DFT results

Q: What does optB88-vdW give for trigonal Ba2Bi2Te5 in P-3m1?
A: The volume is 40.6 Å³ per atom.

In experiments on GaP (F-43m), the volume is 20.24 Å³/atom (diffraction).
Q: What does r2SCAN+D3(BJ) give for wurtzite GaP?
A: The volume is 20.3 Å³ per atom.

Q: What does PET-OMAD-S (machine-learned potential) give for tetragonal Ca2Ni6P5 in I4/mmm (at 4 gigapascals)?
A: The volume is 12.9 Å³ per atom.

Q: What does MACE-MPA-0 (machine-learned potential) give for orthorhombic FeMnNi5Pd in Amm2 (-1.2% uniaxial strain parallel to [010])?
A: The volume is 11.9 Å³ per atom.

Q: What does RPBE give for trigonal SSeZn2 in P3m1 (-0.75% (0001) biaxial strain)?
A: The volume is 22.4 Å³ per atom.

Q: What does DFT (PBE) give for orthorhombic As3BiNi4 in Pmm2 (-1% uniaxial strain parallel to [100])?
A: The volume is 15.9 Å³ per atom.

Task: estimate the DFT (LDA) result for rhombohedral NaO2W in R-3m.
Answer: volume 10.0 Å³ per atom

Task: estimate the PET-OMat-S (machine-learned potential) result for hexagonal Cu3Ge in P-6m2 (-0.75% (0001) biaxial strain).
Answer: volume 13.2 Å³ per atom